Simulation summary

formula	symmetry	case	theory	volume [Å³/atom]	lab value
AlW	Cmmm	-	DFT-r2SCAN	15.2	-
CrRuAs2	Pmc21	-	DFT-PBEsol	14.8	-
Si4GeC3	P-43m	+0.5% uniaxial strain along [111]	DFT-PBE	13.0	-
BaCaF2Cl2	R-3m	-	PET-OMAD-S (machine-learned potential)	23.2	-
RuSn2	P42/mnm	-	DFT-PBEsol	23.4	RuSn2 (I4/mcm): volume 19.37 Å³/atom (diffraction)
Pd4Al3Si	R3	-	DFT-PBE	14.6	-
Hg5Se2Te3	C2	-3% biaxial strain in the (001) plane	DFT-PBE	33.5	-
Ta (tantalum)	Im-3m	at 8 GPa	DFT-r2SCAN	17.5	Ta (Im-3m) at ambient pressure: volume 18.01 Å³/atom (diffraction)
InTe (indium monotelluride)	Fm-3m	-3.6% biaxial strain in the (001) plane	PET-OMat-S (machine-learned potential)	29.9	unstrained InTe (Fm-3m): volume 29.22 Å³/atom (diffraction)
Zr2Nb4C3N3	P3m1	-2.4% biaxial strain in the (10-10) plane	DFT-PBE	11.0	-
Sr3Ru2SnO9	P4/mmm	+1% biaxial strain in the (110) plane	MACE-MPA-0 (machine-learned potential)	13.2	-
ordered In0.5Al0.5N	R-3m	+0.5% biaxial strain in the (0001) plane	DFT-PBEsol	10.5	-
WS3	P6/mmm	-	GFN1-xTB (tight binding)	27.6	-
WSe2 (tungsten diselenide)	P42/mnm	-	DFT (LDA)	21.0	WSe2 (P63/mmc): volume 20.26 Å³/atom (diffraction)
alpha-quartz germanium dioxide	P3221	at 4.5 GPa	rigid-ion Morse (force field)	13.7	GeO2 (P3221) at ambient pressure: volume 13.53 Å³/atom (diffraction)
cubic spinel zinc indate	-	-2% uniaxial strain along [110]	DFT-PBEsol	12.6	-
LaScNb2O8	I-4	+3% uniaxial strain along [001]	DFT-PBEsol	12.4	-
Pd2Te2SeS	P3m1	P3m1 order with 50% unlike pairs	DFT (LDA)	20.1	-
BaTiO3 (barium titanate)	I4/m	-2% biaxial strain in the (001) plane	DFT-r2SCAN	14.9	unstrained BaTiO3 (R3m): volume 12.84 Å³/atom (diffraction)
GeZrO4	Cmmm	-	DFT-PBEsol	11.1	GeZrO4 (I41/a): volume 10.41 Å³/atom (diffraction)
39R-silicon carbide	R3m	+1.5% biaxial strain in the (0001) plane	PET-OMAD-S (machine-learned potential)	10.6	unstrained SiC (P3m1): volume 10.34 Å³/atom (diffraction)
ordered GaSe0.75S0.25	P3m1	-	PBE+D3(BJ)	23.8	-
GeSi2O6	C2	+1.6% biaxial strain in the (001) plane	DFT-PBE	14.0	-
HgTl2Te4	I-4	-	PET-OMAD-S (machine-learned potential)	34.8	-
TiWC	P3m1	-	SevenNet-0 (machine-learned potential)	13.0	-
Gd2FeGa8	P4/mmm	-	PBE+U	18.6	-
ordered Ge0.3Si0.7	Cm	+2.4% uniaxial strain along [100]	DFT-PBE	21.8	-
InGa2Bi3	P3m1	+1.6% biaxial strain in the (0001) plane	DFT-PBEsol	34.4	-
rock-salt cadmium telluride	-	+1% biaxial strain in the (001) plane	SevenNet-l3i5 (machine-learned potential)	29.2	unstrained CdTe (F-43m): volume 34.01 Å³/atom (diffraction)
Co2Pt2SiGe	P-6m2	-	DFT-PBEsol	13.0	-
β-niobium oxyphosphate	Pnma	-	PET-OMat-S+D3(BJ) (machine-learned potential)	15.0	volume 14.25 Å³/atom (diffraction)
SrCaHfBiO6	F-43m	-	DFT-PBE	15.3	-